- Mg2Pb [P-3m1]: GGA-PBEsol density of states within about 0.2 eV of the Fermi level 0.344 states/eV per atom
- hafnium orthosilicate [No. 65], -1.2% equibiaxial strain in (100): GGA-PBE longest distance from Si to its first shell of neighbours 1.870 Å, strain normal to the (100) plane 0.652 %
- GaVCGe [P3m1], at 3 GPa: DFT-LDA density of states within about 0.2 eV of the Fermi level 0.653 states/eV per atom, spin polarisation near the Fermi level 3.64 %
- type-VIII clathrate silicon, at 2 GPa: SCC-DFTB (tight binding) volume 21.9 Å³ per atom [experiment: Si (Fd-3m) at ambient pressure: volume = 20.02 Å³/atom (300 K, diffraction)]
- NaAuClBr [R3m]: MACE-MPA-0 (machine-learned potential) volume 30.6 Å³ per atom
- Sn2GeTe3 [No. 164], under uniaxial strain of +2.4% in the [1-100] direction: GGA-PBE mean transverse strain -0.623 %
- PbBi2Ca [No. 123], +1% strain along [100], no Poisson relaxation: DFT-LDA computed band gap 0.00 eV
- ReTaS2Se2 [No. 156]: PBE+D3(BJ) net magnetic moment 0.06 μB per atom
- 3R-RhCuO2, under uniaxial strain of +1.6% in the [1-100] direction: GGA-PBEsol (remark: doubtful) mean electron effective mass 0.54 electron masses
- CuAu-ordered GaAs0.5Sb0.5: vdW-DF-cx bulk modulus 55 GPa
- Ga2AsBi [No. 115]: PET-OMAD-S (machine-learned potential) volume 21.9 Å³ per atom
- CdSnSTe [No. 160], lattice fixed to that of SnGeSTe: LDA (VWN) (remark: doubtful) density of states within about 0.2 eV of the Fermi level 0.126 states/eV per atom
- cubic disodium tungstate: HSE06@PBE computed band gap 6.49 eV
- Pd2Pt2Fe3Mn [No. 47], under uniaxial strain of +2.4% in the [100] direction: MACE-MPA-0 (machine-learned potential) volume 14.2 Å³ per atom
- In4Cr2Lu5 [No. 55]: GGA-PBE largest spin moment on one atom 3.130 μB
- VCuCsF6 [No. 15]: PBE+U lattice constant a 10.31 Å, lattice constant b 10.77 Å, lattice constant c 7.242 Å, β of the conventional cell 131.8 °
- K2Ca2AsBi [P4mm]: LAK (remark: without LO-TO splitting) highest zone-center phonon frequency 229 cm⁻¹
- Na6GeWO8 [No. 3]: HSE computed smallest direct gap 4.614 eV
- ZrTiH2 [Pm]: GGA-PBE shortest distance from Zr to its first shell of neighbours 2.010 Å, longest distance from Zr to its first shell of neighbours 2.046 Å
- PbGeC2 [P-4m2]: PET-OMAD-S (machine-learned potential) bulk modulus 132 GPa
- KRbAu2O4 [Amm2], -1% biaxial strain in the (001) plane: PBE+D3 (remark: doubtful: it relaxed to a cell whose proportions differ from the given one's by over 8%) volume 19.7 Å³ per atom
- cubic Laves phase Au2Na, -1.5% biaxial strain in (001), no Poisson relaxation: DFT-LDA density of states at the Fermi level 0.218 states/eV per atom, energy relative to the unstrained cell 6.382 meV/atom, mean in-plane stress, positive in tension -3.557 GPa
- Mn2SrAs2 [No. 164], in the ferromagnetic phase: HSE03 largest spin moment on one atom 4.114 μB [experiment: Mn2SrAs2 (trigonal CaAl2Si2-type, P-3m1): ordered moment = 3.6 μB (for Mn, neutron diffraction)]
- ReZnS4 [No. 10], at 3 GPa: GGA-PBE density of states within about 0.2 eV of the Fermi level 0.463 states/eV per atom
- CoNiSi4 [R-3m], +4.5% uniaxial strain along [0001]: GFN1-xTB (tight binding) volume 14.4 Å³ per atom
- Ga3InP3Sb [No. 25], under uniaxial strain of +1.2% in the [100] direction: PET-OMat-S (machine-learned potential) volume 24.3 Å³ per atom
- Co6TaTi [No. 123], under uniaxial strain of -2% in the [100] direction: EAM (force field) energy relative to the unstrained cell 1.595 meV/atom, uniaxial stress, positive in tension -1.986 GPa
- TaInLaKO6 [No. 99]: GGA-PBE density 6.699 g/cm³, mean distance to the nearest neighbour 2.165 Å, lattice constant a 4.064 Å, lattice constant c 8.550 Å, mean distance from the In site to its 6 nearest neighbours 2.182 Å
- SnSi2CGe2 [No. 44]: GGA-PBEsol longest distance from C to its first shell of neighbours 2.262 Å
- potassium iodide [No. 194], at 1 GPa: PBE+D4 bulk modulus 17 GPa [experiment: KI (rocksalt, Fm-3m) at ambient pressure: bulk modulus = 11.7 GPa (293 K)]
- ordered Sc0.75In0.25N [No. 166]: GGA-PBE density 5.328 g/cm³, mean distance to the nearest neighbour 2.270 Å, lattice constant a 3.240 Å, lattice constant c 31.45 Å, mean distance from the In site to its 6 nearest neighbours 2.331 Å
- Ge2NPO [No. 9], +1.2% equibiaxial strain in (001): PET-OMat-S (machine-learned potential) volume 17.5 Å³ per atom